Computed values

Within r2SCANh, trigonal europium magnesium antimonide (EuMg2Sb2) (P-3m1, #164) (remark: in its own antiferromagnetic order) is found to have a net spin moment of 0.00 μ_B/atom. Measurements on EuMg2Sb2 (P-3m1) find a saturation moment per atom of 1.4 μB (trigonal CaAl2Si2-type, single crystal, in a saturating field, 1.8 K, isothermal magnetization up to 5.5 T).
K2Si4O9 wadeite was studied in PBE, where its calculated smallest direct gap equals 4.95 eV.
spinel CoCr2O4 (Fd-3m, #227) was studied in HSE06+D3 (remark: D3 may have made this false), where its atomic volume equals 10.1 Å³/atom. When it is measured, the volume is 10.34 Å³/atom (diffraction).
2H-WSe2 (P63/mmc) was studied in r2SCAN+rVV10, where its crystal cohesive energy equals 5.21 eV atom⁻¹. In the lab, it shows a cohesive energy of 5.13 eV per atom (heats of formation).
cubic lithium copper titanium sulfide (LiCu3TiS4) (P-43m, #215) was studied in AM05, where its calculated smallest direct gap equals 1.99 eV.
Within r²SCAN, pyrochlore Yb2Ti2O7 is found to have a spin magnetic moment of Yb of 0.89 μB. As measured, Yb2Ti2O7 (Fd-3m) has an ordered moment of 0.95 μB (for Yb, at 0.06 K, by neutron diffraction, on a powder).
portlandite Ca(OH)2 was studied in r2SCANh, where its E_form equals -2.03 eV atom⁻¹. In the lab, it shows a formation enthalpy of -235.5 kcal/mol (CdI2 type, 298 K).
LiH (Fm-3m) was studied in SCAN, where its unit cell dimension a equals 4.009 Å. Experimentally, it has a = 4.08 Å (NaCl type, 298 K).
Within r²SCAN, NaCl-type YbS (remark: the same as without the splitting, since it is a metal in r²SCAN) is found to have a highest Γ-point phonon frequency including LO-TO splitting of 226 1/cm. In the lab, it shows a zone-centre LO phonon of 272 cm⁻¹ (300 K).
Within r²SCAN, zinc blende HgSe (F-43m, #216) is found to have a second-order elastic constant C44 of 21.3 GPa and a second-order elastic constant C66 of 21.3 GPa. In the lab, it shows a C44 of 22 GPa (single crystal, 298 K).
PrLuSe3 (Cmcm) (on the r2SCAN+rVV10 structure) was studied in r2SCAN+rVV10 with independent particles and HSE06's gap, where absorption reaches 1 per μm (remark: by direct transitions alone, 1.06 eV above the indirect gap; 4f levels left out), where its calculated optical energy gap equals 2.13 eV. When it is measured, the optical gap is 1.56 eV (at an unstated temperature, by diffuse reflectance).
SiS2-type BeCl2 was studied in PBE, where its atomic volume equals 29.8 Å³/atom. Measurements on it find a volume of 22.58 Å³/atom (diffraction).
Within G0W0 from HSE06, orthorhombic cesium holmium zinc telluride (CsHoZnTe3) (Cmcm, #63) (lattice parameters and atomic positions from r2SCAN+rVV10) (remark: 4f levels left out) is found to have a calculated band gap Eg of 2.81 eV. Experiment gives CsHoZnTe3 (Cmcm) a band gap of 2.12 eV (orthorhombic, approximate).
Within vdW-DF2, cubic calcium fluoride (CaF2) (Fm-3m, #225) is found to have a calculated smallest direct gap of 7.11 eV. In the lab, it shows a smallest direct gap of 12.1 eV (far-UV reflectance).
cubic BP was studied in rVV10, where its longitudinal acoustic velocity (vL) equals 11.3 km/s, its transverse sound speed cT equals 7.45 km/s and its Debye temp. equals 1061 K. Experiment gives it a Debye temperature of 985 K.
Within revTPSS, perovskite KZnF3 is found to have an incompressibility of 76 GPa. When KZnF3 (Pm-3m) is measured, the bulk modulus is 77.6 GPa (from measured elastic constants).
Within HSE06+D3, TaCl3 (C2/m) is found to have a unit cell dimension a of 6.107 Å, a lattice constant b of 9.749 Å, a c-axis lattice parameter of 6.279 Å and a β of 106.83 °.
Within LAK, CsTmZnTe3 (Cmcm) (remark: 4f levels left out) is found to have a calculated smallest direct gap of 1.89 eV.
L12 YPt3 was studied in revPBE, where its atomic volume equals 17.8 Å³/atom. Experiment gives it a volume of 16.93 Å³/atom (diffraction).
Within r2SCAN+rVV10, tetragonal TlInSe2 (I4/mcm, #140) is found to have a shear modulus (isotropic average) of 16.4 GPa, a Young's modulus (isotropic average) of 42.0 GPa, a ν_iso of 0.281, a second-order elastic constant C11 of 49.9 GPa, a second-order elastic constant C12 of 18.8 GPa and a second-order elastic constant C13 of 18.2 GPa. When it is measured, the C11 is 42.11 GPa (single crystal, ultrasonic pulse-echo overlap), the C12 is 12.59 GPa (single crystal, ultrasonic pulse-echo overlap) and the C13 is 8.93 GPa (single crystal, ultrasonic pulse-echo overlap).
Within LAK, mohite (Cu2SnS3) is found to have a unit cell dimension a of 6.768 Å, a lattice constant b of 11.722 Å, a c-axis lattice parameter of 6.791 Å and a β of 109.67 °. Experimentally, it has a = 6.653, b = 11.537, c = 6.665 Å (single crystal, single-crystal X-ray diffraction, on the paper's own axes).
Within r2SCAN with independent particles and HSE06's gap, where absorption reaches 1 per μm, ZrO2 (P42/nmc) (on the r2SCAN structure) (remark: by direct transitions alone, 0.09 eV above the indirect gap) is found to have a calculated optical energy gap of 5.80 eV. As measured, it has a band gap of 5.8 eV (tetragonal).
Within mTASK, orthorhombic VOCl (Pmmn, #59) (at the r2SCAN+U+rVV10 geometry) is found to have a calculated smallest direct gap of 1.62 eV. Measurements on it find an optical gap of 2.1 eV (roughly, at an unstated temperature, by optical absorption, on thin flakes).
Within OFR2, UN (Fm-3m) is found to have an E_form of -1.44 eV atom⁻¹. Measurements on it find a formation enthalpy of -290 kJ/mol (298 K, recommended weighted average, calorimetry).